Simulation summary

When the (010) facet of orthorhombic iron ditelluride (12.5 Å slab) is calculated with LDA (remark: doubtful), the E_vac − EF is 4.99 eV. We ran LDA on Sc substituting for Hf (3-fold site) in Hf2S2SeTe (space group P3m1) (25% Sc) (remark: doubtful: the average over energy may be far from the value at the Fermi level itself, and can even change the other way) and found that its density of electronic states g(E) within roughly 0.4 eV on either side of the Fermi level is 0.173 states/eV per atom. When the (110) facet of B2 CoTi (space group Pm-3m) (10.5 Å slab) is calculated with vdW-DF, the total magnetic moment per atom is 0.12 μB per atom. When TiHf2Si6 (space group C222) is calculated with PBE, the density of electronic states g(E) within roughly 0.4 eV on either side of the Fermi level is 0.389 states/eV per atom. We ran PBEsol on tetragonal Mn2CsP2 (space group I4/mmm) and found that its density of electronic states g(E) within roughly 0.2 eV on either side of the Fermi level is 0.669 states/eV per atom, its spin polarization around the Fermi energy is -65.19 % and its maximum local spin moment is 1.792 Bohr magnetons. Measurements on Mn2CsP2 (I4/mmm) find an ordered moment of 2.94 μB (for Mn, 3.5 K, neutron powder diffraction). When tetragonal AuAg (space group P4/mmm) is calculated with EAM (force field), the GH is 34.50 GPa, the E_VRH is 95.48 GPa and the mixing enthalpy (reference states: Ag and Au, both in space group Fm-3m) is 1.003 meV/atom. When orthorhombic Mg4RbKAs2S2 (space group C222) is calculated with PET-MAD-S 1.6 (machine-learned potential), the highest phonon frequency at q = 0 for the cell used in the calculation is 406.5 cm⁻¹ and the E_mix (ref. RbMg2AsS and KMg2AsS, both I-4m2) is 1.984 meV/atom. We ran PBEsol on the (110) facet of orthorhombic silica (space group C222_1) (8.8 Å slab) and found that its E_vac − E_CBM is 4.25 eV. Experimentally, SiO2 (amorphous) has an electron affinity of 0.9 eV (298 K). When As substituting for Ge (9-fold site) in Pd6Ge2Si (space group P3) (1 in 6) is calculated with r2SCAN, the density of electronic states g(E) within roughly 0.4 eV on either side of the Fermi level is 0.181 states/eV per atom. We ran PBE on monoclinic GaScAl2O6 (space group Cm) (remark: doubtful: the cell and its end members may not have kept one structure) and found that its E_mix (ref. AlGaO3 and AlScO3, both C2/m) is 42.92 meV/atom. We ran LDA on the (110) facet of rock salt hafnium carbide (4.9 Å slab) and found that its E_vac − EF is 3.95 eV. When HfC (Fm-3m) is measured, the work function is 4.63 eV. When monoclinic PtSnS4 (space group P2/m) is calculated with HSE06@PBE, the calculated lowest direct band-gap energy E_dir is 1.696 eV. When the (100) facet of monoclinic Fe2GeSi (space group P2_1) (13.7 Å slab) is calculated with r2SCAN, the density of electronic states g(E) within roughly 0.2 eV on either side of the Fermi level is 0.659 states/eV per atom, the spin polarization around the Fermi energy is -49.28 % and the maximum local spin moment is 2.535 Bohr magnetons. We ran PBEsol on Pb substituting for Al in InAlN2 (space group R3m) (1 in 7) and found that its cell parameter a is 3.359 angstrom, its c is 16.46 angstrom, its average distance from the dopant site to its 4 nearest neighbors is 2.318 angstrom and its relative change in volume per atom is 4.019 %. When orthorhombic Al12Nb3Ta (space group Pmmm) is calculated with PBE, the density of electronic states g(E) within roughly 0.4 eV on either side of the Fermi level is 0.165 states/eV per atom. We ran PBE on the (101) surface of MgZnO2 (space group I41/amd) (7.7 Å film) and found that its calculated lowest direct band-gap energy E_dir is 1.870 eV. Experimentally, MgZnO2 (alloy, P63mc) has a band gap of 4.5 eV (film). We ran PBE on a 2D sheet of Pd2TeSeS2 (remark: doubtful) and found that its E_vac − E_CBM is 4.05 eV. When the (10-10) facet of trigonal VTa2C3 (space group P-3m1) (5.4 Å slab) is calculated with vdW-DF-C09 (remark: doubtful: it includes the strain energy of another functional's geometry), the specific surface energy is 3.92 J m-2. We ran PBE on tetragonal In5P4As (space group I-4m2) and found that its volume is 27.1 Å3/atom. When Se_P in cubic Al4P3N (space group P-43m) (1-in-12 replacement) is calculated with HSE06, the calculated widest band gap in the vicinity of the Fermi level is 1.216 eV and the calculated HOMO-LUMO gap is 0.000 eV. We ran PBE+D3(BJ) on neutral Vac_Mo (next to 6 Te) in hexagonal MoSeTe (space group P-6m2) (24-atom supercell, elemental reference states) and found that its ΔEf is 2.93 eV. We ran PBEsol on the (010) facet of orthorhombic auric oxide (space group Fdd2) (9.6 Å slab) and found that its average nearest-neighbor distance is 1.993 angstrom, its geometric slab thickness excluding atomic radii is 8.478 angstrom and its closest atom–atom distance is 1.968 angstrom. When Hf_Ti (3-fold site) in rhombohedral Ti8C5 (space group R-3m) (1-in-16 replacement) is calculated with PBE, the cell parameter a is 6.163 angstrom, the c is 14.93 angstrom, the average distance from the dopant site to its 3 nearest neighbors is 2.222 angstrom and the relative change in volume per atom is 1.273 %. When neutral Vac_Hg (site 5 of 6) in trigonal Hg6S3Se2Te (space group P3m1) (36-atom supercell, elemental reference states) is calculated with PBE+D4 (remark: doubtful: it includes the strain energy of another functional's geometry), the ΔEf is 2.36 eV. When AlInGa2Sb4 (space group Pm) is calculated with MACE-MPA-0 (machine-learned potential), the K0 is 48 GPa. We ran B3LYP on ZrSn3S3Se5 (space group Pm) and found that its calculated widest band gap in the vicinity of the Fermi level is 0.737 eV and its calculated HOMO-LUMO gap is 0.737 eV. We ran PBE on the (100) surface of NbP (space group I41md) (6.7 Å film) and found that its E_vac − EF is 4.63 eV. When neutral Ag_i in hexagonal Ag3Li (space group P6_3/mmc) (biaxially strained by +3% in the (0001) plane, cell of 24 atoms) is calculated with PBEsol, the maximum change in position of a host atom is 2.666 angstrom. We ran PET-OMat-S (machine-learned potential) on Ag2Cu3Cl4Br (space group R3m) and found that its GH is 8.63 GPa, its E_VRH is 24.12 GPa, its elastic stiffness c11 is 48.63 GPa, its elastic stiffness c12 is 30.29 GPa, its elastic stiffness c13 is 33.11 GPa and its elastic stiffness c33 is 73.34 GPa. When Au_Ru in ruthenium (x_Au = 4.17%) is calculated with LDA, the density of electronic states g(E) within roughly 0.4 eV on either side of the Fermi level is 0.852 states/eV per atom. We ran MACE-MPA-0 (machine-learned potential) on neutral Vac_Ag in tetragonal Al2AgCo (space group P4/mmm) (32-atom supercell, elemental reference states) and found that its ΔEf is 0.60 eV. When Se_P in orthorhombic Al4PAs2Sb (space group Pmm2) (1-in-4 replacement) is calculated with MACE-MPA-0 (machine-learned potential), the ΔE_sub is 0.05 eV.